DFT results

At the GGA-PBEsol level, HInO2 (space group #205) shows a calculated band-gap energy of 1.7 eV. Experimentally, HInO2 (Pmn21) has an optical gap of 3.7 eV (at an unstated temperature, by diffuse reflectance, on a powder).
According to vdW-DF2, rhombohedral double perovskite Ba2BiTaO6 ((0001) in-plane biaxial strain of -3%, no out-of-plane cell relaxation) has a hole effective mass (harmonic mean over directions) of 0.442 mₑ, a strain energy Es of 28.80 meV atom⁻¹ and an avg. in-plane stress (+ = tension) of -9.648 GPa.
According to GGA-PBE, NiAs (space group #194) (starting prototype: wurtzite) has an E_f of 0.0 eV/atom. Experimentally, it has a formation enthalpy of -72 kJ/mol (hexagonal, 298 K).
At the PET-OMAD-S (machine-learned potential) level, ordered CdS0.25Se0.5Te0.25 (space group #8) shows a compression modulus of 50 GPa.
At the PET-OMat-S (machine-learned potential) level, BeZnSeTe (space group #156) shows a compression modulus of 55 GPa.
At the GGA-PBE level, a nanosheet of CoSe shows a calculated band-gap energy of 0.0 eV.
At the r²SCAN level, Pt3ZnO6 (space group Cmmm) shows a CBM effective mass of 1.63 mₑ.
According to PET-OMat-S (machine-learned potential), Cs4Cr2S5 (space group #8) (remark: without LO-TO splitting) has a maximum zone-center phonon frequency (no LO-TO splitting) of 439 cm^-1.
At the HSE06@PBE level, ordered Sb2S0.5Se0.5Te2 (space group #12) (remark: doubtful: the step to a band edge, which was taken from another method's bands, may not hold here) shows a calculated band-gap energy of 0.0 eV.
According to MACE-MPA-0 (machine-learned potential), In2GaBTe6 (space group P-6m2) (remark: without LO-TO splitting) has a maximum zone-center phonon frequency (no LO-TO splitting) of 377 cm^-1.
At the GGA-PBEsol level, ordered TiSi0.5Ge0.5 (space group #47) (-0.8% strain applied along the [100] axis) shows a DOS within ~0.2 eV of EF of 0.591 states/eV per atom, a strain energy Es of 0.299 meV atom⁻¹ and a uniaxial tensile stress (negative in compression) of -1.066 GPa.
At the MACE-MPA-0 (machine-learned potential) level, cubic CdIn2S4 shows a volume per atom of 24 Å^3/atom. In experiments on CdIn2S4 (Fd-3m), the volume is 22.48 Å³/atom (diffraction).
At the MACE-MPA-0 (machine-learned potential) level, CaAlGe (space group #187) shows an E_f of -0.4 eV/atom.
At the GGA-PBEsol level, Ba2PbOsO6 (space group Fm-3m) (at 3 GPa) shows a volume per atom of 15 Å^3/atom.
At the GGA-PBEsol level, CrPt2CoO4 (space group #12) (-0.75% biaxial strain parallel to (001)) shows a cell parameter a of 12.03 angstrom, a length of lattice vector b of 2.834 angstrom, a length of lattice vector c of 4.929 angstrom, a crystallographic density Dx of 11.26 g/cm^3, an average nearest-neighbor distance of 1.926 angstrom and a min. O–1NN distance of 1.900 angstrom.
According to MACE-MPA-0 (machine-learned potential), InAg7O4 (space group #12) (remark: without LO-TO splitting) has a maximum zone-center phonon frequency (no LO-TO splitting) of 497 cm^-1.